Calculated properties

According to revTPSS, FePS3 (space group C2/m, #12) (remark: it relaxed far from the starting structure) has a lattice constant a of 5.956 Å, a lattice parameter b of 10.056 Å, a c lattice constant of 8.379 Å and an interaxial angle β of 103.34 °. When FePS3 (C2/m) is measured, a = 5.95 Å (on the paper's own axes).
At the r²SCAN+D4 level, FeAl (space group Pm-3m) (remark: in its own antiferromagnetic order) shows a net magnetization of 0.00 μB per atom.
According to rev-vdW-DF2, Heusler Pd2TiSn (space group Fm-3m, #225) has a lattice constant a of 6.425 Å. When it is measured, a = 6.335 Å (cubic MnCu2Al-type full Heusler, 300 K, powder XRD).
According to revPBE+D3, rocksalt CsH (space group Fm-3m, #225) has a shear modulus of a randomly oriented polycrystal of 7.14 GPa, an effective isotropic Young modulus Y of 16.9 GPa, a Poisson's ratio (polycrystalline average) of 0.184, a C11 of 22.0 GPa, a C12 of 2.3 GPa and a C13 of 2.3 GPa.